| crystal | symmetry | system | functional | remark | result | experimental value |
|---|---|---|---|---|---|---|
| ordered In0.875Al0.125As | I-4m2, #119 | neutral As-on-In antisite (AsIn) (site 3 of 3), cell size N_atoms = 32 | DFT (r2SCAN) | - | calculated highest occupied to lowest unoccupied eigenvalue gap 0.000 eV | - |
| Mg3S2Se(010) slab | Immm, #71 | slab thickness = 5.3 Å | r2SCAN+D4 | doubtful: it includes the strain energy of another functional's geometry | surface formation energy 0.51 J/m^2 | - |
| perovskite CdSnO3 | - | substitutional Au impurity at the Cd site (AuCd), substitution level 1/8 | hybrid DFT (HSE06) | - | calculated max. energy gap near E_F 1.426 eV; calculated highest occupied to lowest unoccupied eigenvalue gap 1.426 eV; total magnetic moment per cell 1 μB; maximum atom-resolved spin moment 0.536 μB | undoped CdSnO3 (Pnma): band gap 3.0 eV (powder) |
| ordered Al0.1In0.3Ga0.6P | P1, #1 | - | GFN1-xTB (tight binding) | - | formation energy referenced to the Imm2 phases of In2Ga3P5 and Al2Ga3P5 -36.48 meV per atom | - |
| Hf4Pt3Au | Pm | Pd substituting for Au, 1 in 4 | r2SCAN+rVV10 | - | density of states N(E) averaged over approximately E_F ± 0.4 eV 0.588 states/eV per atom | - |
| Cu3SbTe4 | I-42m, #121 | - | HISS | - | density of states N(E) averaged over approximately E_F ± 0.2 eV 0.067 states/eV per atom | - |
| Ca2PbBr6 | - | substitutional Se impurity at the Br site (SeBr) (next to 1 Ca and 2 Pb) in a sheet, substitution level 1/18 | HSEsol | - | calculated max. energy gap near E_F 3.013 eV; total magnetic moment per cell 1 μB; maximum atom-resolved spin moment 0.555 μB | - |
| MgZr2In | I4/mmm | (100) surface, 6.5 Å film | PET-OMat-S (machine-learned potential) | - | surface formation energy 1.28 J/m^2 | - |